Computed values

formula & symmetry & system & method & result & experiment \\
\hline
trigonal ZrW₃O₈ & #156 & temperature: 300 & Boltzmann equation in r2SCAN+U & average κ_lat (r2SCAN+U, 300 K) 13.2 W m⁻¹ K⁻¹; lowest directional κL at room temperature (r2SCAN+U, phonon BTE) 9.11 W m⁻¹ K⁻¹; κ_lat anisotropy ratio (max/min) at room temperature from BTE calculations using r2SCAN with a Hubbard U correction 1.67; r2SCAN+U BTE mode-averaged phonon linewidth normalized by frequency at room temperature 0.93 %; relative contribution of phonon coherences to the lattice thermal conductivity at room temperature (BTE, r2SCAN+U) 1.69 % & - \\
orthorhombic Mn₃As₂ & #72 & - & DFT-r2SCAN & net magnetic moment μ 0.00 μB/atom & Mn3As2 (C2/m): saturation moment per atom 0.1938 μB (magnetometry) \\
hexagonal Pt₂Si & #194 & - & DFT-r2SCAN & net magnetic moment μ 0.00 μB/atom & - \\
rhombohedral LiGaAlSnSb & #160 & - & r2SCAN+rVV10 & calculated density 4.69 g/cc; cohesive energy of the solid 3.18 eV/atom & - \\